Calculated properties

SevenNet-l3i5 (machine-learned potential) run on YGaN2 (space group P3m1), -3% biaxial strain in the (0001) plane finished: atomic volume = 14.7 Å^3/atom
GGA-PBEsol run on TiW2 (space group P-3m1) finished: atomic volume = 15.6 Å^3/atom
CHGNet 0.3.0 (machine-learned potential) run on antifluorite dimagnesium silicide, -0.75% uniaxial deformation along [110] finished: atomic volume = 21.4 Å^3/atom [measured: unstrained Mg2Si (Fm-3m): volume = 21.22 Å³/atom (diffraction)]
PET-OMat-S (machine-learned potential) run on half-Heusler lithium zinc arsenide finished: atomic volume = 17.7 Å^3/atom
GGA-PBE run on rock-salt scandium monoarsenide (space group Fm-3m), 4 GPa finished: atomic volume = 19.8 Å^3/atom [measured: ScAs (Fm-3m) at ambient pressure: volume = 20.39 Å³/atom (diffraction)]
GGA-PBE run on yttrium vanadate (YVO4) (space group I41/amd) finished: atomic volume = 13.6 Å^3/atom [measured: volume = 13.28 Å³/atom (diffraction)]
GGA-PBEsol run on CaBe2N2 (space group I4/mcm) finished: atomic volume = 10.3 Å^3/atom [measured: volume = 10.64 Å³/atom (diffraction)]
DFT-LDA run on In2AlP3 (space group P-3m1) finished: atomic volume = 18.4 Å^3/atom
GGA-PBEsol run on NbIr (space group Pmma) finished: atomic volume = 15.6 Å^3/atom [measured: NbIr (P4/mmm): volume = 15.66 Å³/atom (diffraction)]
r²SCAN run on TiCuAl (space group F-43m) finished: atomic volume = 16.1 Å^3/atom
GGA-PBEsol run on HfZrCO (space group P4/mmm) finished: atomic volume = 12.0 Å^3/atom
MS2 run on zinc-blende GaAs (space group F-43m) finished: atomic volume = 22.5 Å^3/atom [measured: volume = 22.59 Å³/atom (diffraction)]